rev-vdW-DF2 predicts that HO (#92) has a C13 of 9.57 GPa, a C33 of 29.60 GPa, a C44 of 12.77 GPa and a Poisson's ratio νH in the Hill approximation of 0.205.
PBE gives ordered MgS0.5Se0.25Te0.25 (#156) a C13 of 29.87 GPa, a C33 of 78.73 GPa, a C44 of 13.55 GPa, a Poisson's ratio νH in the Hill approximation of 0.340, a longitudinal wave speed cL in a polycrystal of 4.841 km/s and a shear sound speed (polycrystalline) of 2.384 km/s.
PBEsol predicts that ordered ZnTe0.25Se0.5S0.25 (#111) has a C13 of 51.74 GPa, a C33 of 87.95 GPa, a C44 of 38.82 GPa, a Poisson's ratio νH in the Hill approximation of 0.306, a longitudinal wave speed cL in a polycrystal of 4.398 km/s and a shear sound speed (polycrystalline) of 2.326 km/s.
PBEsol gives ordered Ga0.2Sc0.8N (#87) a C13 of 121.6 GPa, a C33 of 388.8 GPa, a C44 of 160.3 GPa, a Poisson's ratio νH in the Hill approximation of 0.227, a longitudinal wave speed cL in a polycrystal of 9.065 km/s and a shear sound speed (polycrystalline) of 5.389 km/s.
r2SCAN+D4 predicts that Bi2Te3 (R-3m) has a C13 of 16.92 GPa, a C33 of 29.20 GPa, a C44 of 17.65 GPa and a Poisson's ratio νH in the Hill approximation of 0.240. As measured, it has a C13 of 27.04 GPa (single crystal, 300 K), a C33 of 47.68 GPa (single crystal, 300 K) and a C44 of 25 GPa (Brillouin scattering near the c axis).
PBEsol predicts that KMgYN2 (#115) has a C13 of 7.71 GPa, a C33 of 54.36 GPa, a C44 of 2.83 GPa and a Poisson's ratio νH in the Hill approximation of 0.311.
PBE+D4 predicts that InGaS2 (P-6m2) has a C13 of 15.04 GPa, a C33 of 49.19 GPa and a C44 of 13.10 GPa.
PBE predicts that In2AlP2As (P3m1) (on the lattice of Ga2AlP2As) has a C13 of 87.44 GPa, a C33 of 176.3 GPa and a C44 of 25.49 GPa.
LDA predicts that tantalum(III) nitride (TaN) (#194) has a C13 of 201.2 GPa, a C33 of 717.6 GPa and a C44 of 245.2 GPa.
rev-vdW-DF2 gives SbBN2 (P-3m1) a C13 of 4.96 GPa, a C33 of 28.50 GPa, a C44 of 2.49 GPa and a Poisson's ratio νH in the Hill approximation of 0.278.
rev-vdW-DF2 gives HfPtS4 (#156) a C13 of 14.23 GPa, a C33 of 34.42 GPa, a C44 of 9.34 GPa and a Poisson's ratio νH in the Hill approximation of 0.250.
PBEsol+D3 predicts that TlAlPAs (#160) has a C13 of 36.07 GPa, a C33 of 119.0 GPa, a C44 of 26.04 GPa, a Poisson's ratio νH in the Hill approximation of 0.295, a longitudinal wave speed cL in a polycrystal of 4.323 km/s and a shear sound speed (polycrystalline) of 2.330 km/s.
r²SCAN gives NbAs2 (I4/mmm) a C13 of 73.83 GPa, a C33 of 282.2 GPa, a C44 of 77.69 GPa, a Poisson's ratio νH in the Hill approximation of 0.234, a longitudinal wave speed cL in a polycrystal of 5.795 km/s and a shear sound speed (polycrystalline) of 3.416 km/s.
revPBE predicts that hexagonal close-packed elemental thallium has a C13 of 16.46 GPa, a C33 of 39.29 GPa, a C44 of 7.16 GPa, a Poisson's ratio νH in the Hill approximation of 0.398, a longitudinal wave speed cL in a polycrystal of 1.651 km/s and a shear sound speed (polycrystalline) of 0.681 km/s. Measurements on it find a C13 of 29 GPa (hexagonal, single crystal, 298 K, adiabatic), a C33 of 52.8 GPa (hexagonal, single crystal, 298 K, adiabatic), a C44 of 7.2 GPa (α-Tl, hcp), a Poisson's ratio of 0.454 (hcp), a longitudinal speed of sound of 1630 m/s (hcp) and a transverse speed of sound of 480 m/s.
optB88-vdW gives ScSbSe2Te (R3m) a C13 of 19.11 GPa, a C33 of 48.99 GPa and a C44 of 19.32 GPa.
PBEsol predicts that TiCuAl2 (#123) (on the lattice of CoCuAl2) has a C13 of 230.2 GPa, a C33 of 319.8 GPa, a C44 of 181.5 GPa, a ħω_p (directional average) of 5.584 eV, an intraband plasma frequency ωp (E ∥ ab) of 4.749 eV and a free-carrier plasma energy in the c direction of 6.960 eV.
PBE gives TiMoRu2 (#123) a C13 of 193.5 GPa, a C33 of 338.0 GPa, a C44 of 110.0 GPa, a Poisson's ratio νH in the Hill approximation of 0.315, a longitudinal wave speed cL in a polycrystal of 6.269 km/s and a shear sound speed (polycrystalline) of 3.259 km/s.
PBE gives titanium orthosilicate (TiSiO4) (#82) a C13 of 93.46 GPa, a C33 of 128.2 GPa, a C44 of 33.74 GPa, a Poisson's ratio νH in the Hill approximation of 0.386, a longitudinal wave speed cL in a polycrystal of 8.659 km/s and a shear sound speed (polycrystalline) of 3.727 km/s.
r²SCAN predicts that Cd2HgSSe2 (#119) has a C13 of 48.22 GPa, a C33 of 63.80 GPa, a C44 of 22.46 GPa, a Poisson's ratio νH in the Hill approximation of 0.371, a longitudinal wave speed cL in a polycrystal of 3.482 km/s and a shear sound speed (polycrystalline) of 1.575 km/s.
PBE gives wurtzite AlAs (P63mc) a C13 of 31.74 GPa, a C33 of 141.0 GPa and a C44 of 31.66 GPa.
PBEsol predicts that Ga2Al4PAs5 (P3m1) has a C13 of 35.21 GPa, a C33 of 154.2 GPa, a C44 of 32.85 GPa, a Poisson's ratio νH in the Hill approximation of 0.267, a Vickers hardness predicted by an empirical model of 6.133 GPa and a longitudinal wave speed cL in a polycrystal of 5.632 km/s.
PBEsol predicts that ZrTaC2 (#123) has a C13 of 115.5 GPa, a C33 of 643.5 GPa, a C44 of 181.1 GPa, a Poisson's ratio νH in the Hill approximation of 0.211, a longitudinal wave speed cL in a polycrystal of 7.343 km/s and a shear sound speed (polycrystalline) of 4.444 km/s.
PBEsol gives RhNiAl2 (#123) a C13 of 161.2 GPa, a C33 of 246.9 GPa, a C44 of 123.1 GPa, a Poisson's ratio νH in the Hill approximation of 0.304, a longitudinal wave speed cL in a polycrystal of 6.526 km/s and a shear sound speed (polycrystalline) of 3.462 km/s.
PBEsol gives Al3As2P (#156) a C13 of 40.77 GPa, a C33 of 149.1 GPa, a C44 of 36.45 GPa, a Poisson's ratio νH in the Hill approximation of 0.272, a Vickers hardness predicted by an empirical model of 6.256 GPa and a longitudinal wave speed cL in a polycrystal of 6.344 km/s.